rocksalt TaC by BEEF-vdW => stiffness matrix element C33 728 GPa, stiffness matrix element C44 176 GPa, stiffness matrix element C66 176 GPa; vs lab value: C44 190 GPa (B1, single crystal, neutron data)
monoclinic Cu2GeS3 (Cc) by rVV10 => stiffness matrix element C33 123 GPa, stiffness matrix element C44 25.5 GPa, stiffness matrix element C66 36.6 GPa
γ-Ge3N4 (Fd-3m) by PBE+D3 => stiffness matrix element C33 366 GPa, stiffness matrix element C44 221 GPa, stiffness matrix element C66 221 GPa
LaB6 (Pm-3m) by HSE06 => stiffness matrix element C33 497 GPa, stiffness matrix element C44 92.1 GPa, stiffness matrix element C66 92.1 GPa; vs lab value: C44 84 GPa (single crystal, 200 K, ultrasonic)
Be (P6_3/mmc) by vdW-DF3-opt2 => stiffness matrix element C33 385 GPa, stiffness matrix element C44 167 GPa, stiffness matrix element C66 142 GPa; vs lab value: C33 349 GPa (single crystal), C44 162.5 GPa (hcp, single crystal, 298 K), C66 132.8 GPa (hexagonal, single crystal, 298 K)
NdScO3 (Pnma) by r2SCAN0 => stiffness matrix element C33 311 GPa, stiffness matrix element C44 96.0 GPa, stiffness matrix element C66 114 GPa
Ti2CS (P6_3/mmc) by revPBE => stiffness matrix element C33 341 GPa, stiffness matrix element C44 150 GPa, stiffness matrix element C66 114 GPa
beta-AgI (P63mc) by optB86b-vdW => stiffness matrix element C33 41.7 GPa, stiffness matrix element C44 3.7 GPa, stiffness matrix element C66 4.1 GPa; vs lab value: C33 35.4 GPa (wurtzite, 298 K), C44 3.73 GPa (β, single crystal, 298 K, constant electric field), C66 3.99 GPa (wurtzite, 298 K)
cubic perovskite SrGeO3 by revPBE+D3 => stiffness matrix element C33 295 GPa, stiffness matrix element C44 144 GPa, stiffness matrix element C66 144 GPa
ZnCr2O4 (Fd-3m) by revPBE+D3 => stiffness matrix element C33 247 GPa, stiffness matrix element C44 72.0 GPa, stiffness matrix element C66 72.0 GPa
orthorhombic Ba2YCu3O7 by PBEsol => stiffness matrix element C33 174 GPa, stiffness matrix element C44 55.5 GPa, stiffness matrix element C66 90.4 GPa
2H-SnS2 (P-3m1) by r2SCANh => stiffness matrix element C33 12.1 GPa, stiffness matrix element C44 4.5 GPa, stiffness matrix element C66 47.7 GPa; vs lab value: C33 39 GPa (2H (also labelled 1T), trigonal berndtite, single crystal, 295 K, rho*v_L^2 from time-domain Brillouin scattering velocity)
kagome metal CsTi3Bi5 by AM05 => stiffness matrix element C33 14.7 GPa, stiffness matrix element C44 7.6 GPa, stiffness matrix element C66 25.1 GPa
rutile FeF2 (P4_2/mnm) by r2SCAN0 => stiffness matrix element C33 189 GPa, stiffness matrix element C44 37.4 GPa, stiffness matrix element C66 87.2 GPa; vs lab value: C33 173.2 GPa (298 K)
hcp Y by B3LYP => stiffness matrix element C33 67.3 GPa, stiffness matrix element C44 24.1 GPa, stiffness matrix element C66 27.0 GPa; vs lab value: C33 76.9 GPa, C44 23.82 GPa (hcp, single crystal, 350 K), C66 24.7 GPa (hexagonal, single crystal, 298 K)
filled skutterudite CeFe4P12 (Im-3) by PBE => stiffness matrix element C33 350 GPa, stiffness matrix element C44 127 GPa, stiffness matrix element C66 127 GPa
cubic perovskite KNiF3 by revTPSS => stiffness matrix element C33 159 GPa, stiffness matrix element C44 34.8 GPa, stiffness matrix element C66 34.8 GPa
orthorhombic BeSiN2 by revPBE+D3 => stiffness matrix element C33 534 GPa, stiffness matrix element C44 159 GPa, stiffness matrix element C66 186 GPa
rocksalt TiC by PBE0 => stiffness matrix element C33 561 GPa, stiffness matrix element C44 210 GPa, stiffness matrix element C66 210 GPa; vs lab value: C44 178 GPa (single crystal, 298 K)
hübnerite (MnWO4) by HSEsol => stiffness matrix element C33 284 GPa, stiffness matrix element C44 68.4 GPa, stiffness matrix element C66 35.6 GPa
D024 TiNi3 by revTPSS => stiffness matrix element C33 424 GPa, stiffness matrix element C44 99.0 GPa, stiffness matrix element C66 118 GPa
NbFeSb (F-43m) by BLYP => stiffness matrix element C33 269 GPa, stiffness matrix element C44 54.8 GPa, stiffness matrix element C66 54.8 GPa
CoP3 (Im-3) by RPBE => stiffness matrix element C33 300 GPa, stiffness matrix element C44 109 GPa, stiffness matrix element C66 109 GPa
C (Fd-3m) by HSE06 => stiffness matrix element C33 1137 GPa, stiffness matrix element C44 609 GPa, stiffness matrix element C66 609 GPa; vs lab value: C44 576 GPa (cubic, single crystal)